Calculated properties

LiPd (No. 187)
functional: PBEsol
lattice parameter a: 2.742 Å
cell parameter along the c axis: 4.145 Å
observed: a = 2.751, c = 4.227 Å (diffraction)

wurtzite-type GaN with zinc substituted on 4.17% and niobium on 2.08% of the cation sites, fully relaxed Ga45Zn2NbN48 supercell, one special quasi-random structure
functional: PBEsol
remark: not checked against measurements
lattice parameter a: 3.192 Å
cell parameter c: 5.193 Å

layered hexagonal ZnO, held flat, in-plane cell vectors of the wurtzite phase's (0001) plane scaled by +2% biaxial strain
functional: PBEsol
remark: not checked against measurements
lattice parameter a: 3.294 Å
cell parameter c: 4.730 Å

wurtzite-type Al0.67Sc0.33N with calcium substituted on 2.08% and silicon on 2.08% of the cation sites, fully relaxed Al30Sc16SiCaN48 supercell, one special quasi-random structure
functional: HSE06
remark: not checked against measurements
lattice parameter a: 3.272 Å
cell parameter c: 5.008 Å

polar orthorhombic (Pca21) HfO2 with Al on 3.12% of the cation sites, Gd on 3.12% of the cation sites and compensating vacancies on 1.56% of the O sites, stress-free, one quasi-random Hf30AlGdO63 cell
functional: PBEsol
remark: not checked against measurements
lattice parameter a: 5.237 Å
unit-cell parameter b: 5.029 Å
cell parameter c: 5.062 Å

Si-doped wurtzite Al0.75Sc0.25N with Si on 6.25% of cation sites and charge-compensating vacancies on 2.08% of cation sites, (0001) film, biaxial strain ε = 0%, one quasi-random cation arrangement in an Al32Sc12Si3N48 cell
functional: r2SCAN
remark: not checked against measurements
lattice parameter a: 3.216 Å
cell parameter c: 5.005 Å

rock salt-type AlN:Dy (8.33% of cations), fully relaxed Al44Dy4N48 supercell, one special quasi-random structure
functional: PBEsol
remark: not checked against measurements
lattice parameter a: 4.143 Å

perovskite BaTiO3 with 1 Ca for Ba in 8 formula units, stress-free, space group Cm, pseudocubic axes a ≤ b ≤ c
functional: LDA
remark: not checked against measurements; functionals give different space groups
lattice parameter a: 3.916 Å
b lattice parameter: 3.916 Å
unit-cell edge length c: 3.967 Å
V/Z: 60.83 Å³
mean metal–anion–metal bridging angle between octahedra: 173.9 deg
largest cell-angle deviation Δθ_max from 90°: 0.1 deg

LaNiIn (P-62m)
functional: r2SCAN
lattice parameter a: 7.596 Å
cell parameter along the c axis: 4.030 Å
observed: a = 7.613, c = 4.035 Å (Fe2P type)

rutile-phase TiO2 with 1 substitutional Si on the Ti sublattice per 8-formula-unit supercell, (110) epilayer with -2% strain along both in-plane directions, space group C2/m, axes as in undistorted rutile, ordered a ≤ b
functional: r2SCAN+rVV10
remark: not checked against measurements; for one orientation of the dopants
lattice parameter a: 4.529 Å
b lattice parameter: 4.529 Å
unit-cell edge length c: 2.863 Å
V/Z: 29.34 Å³
largest cell-angle deviation Δθ_max from 90°: 2.2 deg

wurtzite-type AlN with zinc substituted on 16.7% and germanium on 16.7% of the cation sites, fully relaxed Al32Zn8Ge8N48 supercell, one special quasi-random structure
functional: LDA
remark: not checked against measurements
lattice parameter a: 3.109 Å
cell parameter c: 5.027 Å

polar orthorhombic (Pca21) ZrO2 with Al on 9.38% of the cation sites and V on 9.38% of the cation sites, stress-free, one quasi-random Zr26Al3V3O64 cell
functional: r2SCAN
remark: not checked against measurements; the polar phase is strongly distorted
lattice parameter a: 5.344 Å
unit-cell parameter b: 5.007 Å
cell parameter c: 5.059 Å

hcp Ru (P63/mmc)
functional: PBEsol
lattice parameter a: 2.691 Å
cell parameter along the c axis: 4.248 Å
observed: a = 2.71, c = 4.28 Å (hexagonal)

La-doped wurtzite GaN with La on 16.7% of cation sites, (0001) film, biaxial strain ε = -1%, one quasi-random cation arrangement in a Ga40La8N48 cell
functional: r2SCAN+rVV10
remark: not checked against measurements
lattice parameter a: 3.280 Å
cell parameter c: 5.370 Å

polar orthorhombic (Pca21) Hf0.5Zr0.5O2 with Al on 6.25% of the cation sites and compensating vacancies on 1.56% of the O sites, fully relaxed Hf15Zr15Al2O63 supercell, one special quasi-random structure
functional: r2SCAN+rVV10
remark: not checked against measurements
lattice parameter a: 5.240 Å
unit-cell parameter b: 5.019 Å
cell parameter c: 5.052 Å

wurtzite-structure GaN with an overall cation-site Sc fraction of 25% and the dopants filling adjacent cation layers along c in turn, Ga36Sc12N48 supercell, cell shape and volume relaxed to zero stress
functional: LDA
lattice parameter a: 3.222 Å
cell parameter c: 5.224 Å

layered hexagonal phase of AlN with a boron cation fraction of 4.17%, constrained to stay flat, wz (0001) in-plane lattice, ε_∥ = +3%, 1 SQS, Al46B2N48
functional: LDA
remark: not checked against measurements
lattice parameter a: 3.159 Å
cell parameter c: 4.267 Å

Sc-doped wurtzite GaN with Sc on 16.7% of cation sites, (0001) film, biaxial strain ε = -3%, one quasi-random cation arrangement in a Ga40Sc8N48 cell
functional: LDA
remark: not checked against measurements
lattice parameter a: 3.112 Å
cell parameter c: 5.272 Å

wurtzite-type AlN with strontium substituted on 4.17% and silicon on 4.17% of the cation sites, fully relaxed Al44Sr2Si2N48 supercell, one special quasi-random structure
functional: PBEsol
remark: not checked against measurements
lattice parameter a: 3.138 Å
cell parameter c: 5.027 Å

wurtzite-type AlN with calcium substituted on 8.33% and titanium on 8.33% of the cation sites, (0001) film, biaxial strain ε = 0%, one quasi-random cation arrangement in an Al40Ca4Ti4N48 cell
functional: r2SCAN
remark: not checked against measurements
lattice parameter a: 3.184 Å
cell parameter c: 5.028 Å

polar orthorhombic (Pca21) ZrO2 with Mg on 3.12% of the cation sites and compensating vacancies on 1.56% of the O sites, (111) film, biaxial strain ε = +3%, one quasi-random cation arrangement in a Zr31MgO63 cell
functional: LDA
remark: not checked against measurements; the polar phase is strongly distorted
lattice parameter a: 5.228 Å
unit-cell parameter b: 5.088 Å
cell parameter c: 5.079 Å

polar orthorhombic (Pca21) Hf0.5Zr0.5O2 with Ta on 3.12% of the cation sites and N on 1.56% of the anion sites, stress-free, one quasi-random Zr16Hf15TaO63N cell
functional: PBEsol
remark: not checked against measurements
lattice parameter a: 5.241 Å
unit-cell parameter b: 5.030 Å
cell parameter c: 5.055 Å

Y3Ni6Ga2 (No. 229)
functional: r2SCAN
lattice parameter a: 8.851 Å

wurtzite-type GaN with magnesium substituted on 16.7% and silicon on 16.7% of the cation sites, (0001) film, biaxial strain ε = 0%, one quasi-random cation arrangement in a Ga32Mg8Si8N48 cell
functional: PBEsol
remark: not checked against measurements
lattice parameter a: 3.172 Å
cell parameter c: 5.138 Å